First-principles data

With r2SCAN, we obtain for BaCu2PAs in P4mm a V/N of 23.8 Å^3/atom.

Calculations on trigonal gallium indium phosphide (Ga2InP3) in P3m1, #156 ((0001) plane strained biaxially by -0.75%) with PBEsol yield a V/N of 21.6 Å^3/atom.

Calculations on trigonal titanium yttrium oxide (TiYO3) in P3m1, #156 (P = 10 GPa) with PBE yield a V/N of 11.3 Å^3/atom. In the lab, TiYO3 (Pnma) at ambient pressure shows a volume of 11.47 Å³/atom (127 K, diffraction).

Calculations on ZrOS in P213 (+0.75% uniaxial strain along [111]) with PET-MAD-S 1.6 (machine-learned potential) yield a V/N of 15.7 Å^3/atom. Experiment gives unstrained ZrOS (P213) a volume of 15.40 Å³/atom (diffraction).

With PBEsol, we obtain for monoclinic Pt3PdGe2Si2 in Pm, #6 (under uniaxial strain of +0.8% in the [001] direction) a V/N of 15.5 Å^3/atom.

With PBEsol, we obtain for orthorhombic Zr3N2O3 in Cmc21, #36 ((001) plane strained biaxially by +1.5%) a V/N of 14.4 Å^3/atom.

With revPBE, we obtain for tetragonal Ba2CoS2Br2 in I4/mmm, #139 (non-spin-polarized) a V/N of 28.4 Å^3/atom.

With r2SCAN, we obtain for CaBi2Pb in P4/mmm a V/N of 30.7 Å^3/atom.

With PBE+D3(BJ), we obtain for zhangpeishanite (BaFCl) ((001) plane strained biaxially by +1.6%) a V/N of 23.8 Å^3/atom. In experiments on unstrained BaFCl (P4/nmm), the volume is 23.56 Å³/atom (diffraction).

With PBE, we obtain for hexagonal nitinol in P-6m2, #187 (P = 7.5 GPa) a V/N of 13.1 Å^3/atom. In the lab, TiNi (P21/m) at ambient pressure shows a volume of 13.69 Å³/atom (diffraction).

Calculations on orthorhombic ordered Hf0.6Zr0.2Ti0.2N in Imm2, #44 ((001) plane strained biaxially by +1.5%) with PBE yield a V/N of 11.6 Å^3/atom.

With PET-OMat-S (machine-learned potential), we obtain for cubic scandium bismuthide in Fm-3m, #225 a V/N of 27.5 Å^3/atom.

With PBE, we obtain for trigonal Cd2BiAsTe6 in P31m, #157 a V/N of 32.6 Å^3/atom.

With PBEsol, we obtain for rhombohedral scandium gallium oxide (ScGaO3) in R3c, #161 (P = 5 GPa) a V/N of 10.4 Å^3/atom.

With CHGNet 0.3.0 (machine-learned potential), we obtain for rhombohedral ordered Sn0.25Si0.75 in R3m, #160 (under uniaxial strain of +3% in the [0001] direction) a V/N of 24.0 Å^3/atom.

Calculations on SnGe in F-43m with r2SCAN yield a V/N of 28.8 Å^3/atom.

With r2SCAN, we obtain for cubic cobalt in Fm-3m, #225 a V/N of 10.9 Å^3/atom. Experiment gives Co (Fm-3m) a volume of 11.13 Å³/atom (291 K, diffraction).

With PBEsol, we obtain for chalcopyrite lithium indium diselenide in I-42d, #122 a V/N of 26.2 Å^3/atom.

With PBEsol, we obtain for Nb2Mo3 in C2/m a V/N of 16.1 Å^3/atom.

With r2SCAN, we obtain for WMoC in Pnc2 (+1% uniaxial strain along [100]) a V/N of 12.5 Å^3/atom.

Calculations on orthorhombic KBC7 in Amm2, #38 with PET-OMAD-S (machine-learned potential) yield a V/N of 13.0 Å^3/atom.

Calculations on tetragonal strontium titanium niobium oxide (Sr2TiNbO6) in P4/mmm, #123 (P = 9 GPa) with PET-OMat-S (machine-learned potential) yield a V/N of 12.4 Å^3/atom.

With r2SCAN, we obtain for tetragonal scandium niobate in I41/a, #88 (P = 5 GPa) a V/N of 10.7 Å^3/atom.

Calculations on rhombohedral Ti2Si3C5 in R3m, #160 (under uniaxial strain of +1.6% in the [1-100] direction) with PBEsol yield a V/N of 11.4 Å^3/atom.

With SevenNet-0 (machine-learned potential), we obtain for orthorhombic KB2C6 in Amm2, #38 a V/N of 14.1 Å^3/atom.

Calculations on rhombohedral LaAl2BO6 in R32, #155 with PBE yield a V/N of 10.3 Å^3/atom.

Calculations on TaVO5 in P2/m (at 10 GPa) with r2SCAN yield a V/N of 11.6 Å^3/atom. In the lab, TaVO5 (Pnma) at ambient pressure shows a volume of 16.19 Å³/atom (diffraction).

With Stillinger-Weber (force field), we obtain for trigonal ordered Cd0.25Zn0.75S0.75Se0.25 in P3m1, #156 ((0001) plane strained biaxially by +1.5%) a V/N of 22.2 Å^3/atom.

With PBEsol, we obtain for orthorhombic MnCoNi2 intermetallic in Pmmm, #47 (under uniaxial strain of -2.4% in the [100] direction) a V/N of 10.5 Å^3/atom.

With PET-MAD-S 1.6 (machine-learned potential), we obtain for Zn2PbP2 in P-4m2 a V/N of 19.8 Å^3/atom.

Calculations on tetragonal gallium aluminum nitride (GaAl2N3) in I-4m2, #119 with PBEsol yield a V/N of 10.8 Å^3/atom.

With PBE, we obtain for trigonal ordered Hf0.25Zr0.75N in P-3m1, #164 (P-3m1 atomic arrangement with 12% mixed pairs) a V/N of 12.0 Å^3/atom.